formula  space group  system  lab value  functional  remark  result
SnCdO₂  Cmc2₁, no. 36  -  -  rev-vdW-DF2  -  hole mass (harmonic mean over directions) 0.603 m_e
Ni₈In₃Bi  P6̄m2, no. 187  -  -  r2SCAN  -  density of states within about 0.4 eV of the Fermi level 0.670 states/eV per atom
TiHf2SiO8  Pm  -  -  PBEsol  -  volume 10.7 Å³/atom
NbSnSSe3  P3m1  -  -  optB88-vdW  -  volume 23.8 Å³/atom
δ′-niobium nitride  P6₃/mmc, no. 194  +1% (0001) biaxial strain  unstrained NbN (P63/mmc): volume 10.55 Å³/atom (diffraction)  r2SCAN  -  volume 10.8 Å³/atom
MoSSe  -  2D sheet  -  PBEsol  doubtful  electron affinity 3.61 eV
TiSiC₂  P3m1, no. 156  uniaxial strain ε = -1% along [0001]  -  PBE  -  volume 11.8 Å³/atom
Mg5Se4Te  I-4m2  -  -  LDA  -  lowest optical phonon at the zone centre (negative if imaginary) 42.32 cm⁻¹
MgScSe₂I  I4̄m2, no. 119  [001], [100] shear strain component = +0.75%  -  LDA  -  computed smallest direct gap 1.542 eV
WMoO6  P4cc  -1% biaxial strain in the (110) plane  -  PET-OMat-S (machine-learned potential)  -  volume 13.8 Å³/atom
Pr2O3  P-3m1  +1.5% uniaxial strain along [1-100]  -  PBEsol  -  density of states within about 0.2 eV of the Fermi level 2.179 states/eV per atom; spin polarisation near the Fermi level 100 %; largest spin moment on one atom 1.859 μB; energy relative to the unstrained cell 0.978 meV/atom; uniaxial stress, positive in tension 1.704 GPa
Ti₄S₂Se₃Te₃  P3m1, no. 156  -  -  r2SCAN+rVV10  -  volume 23.6 Å³/atom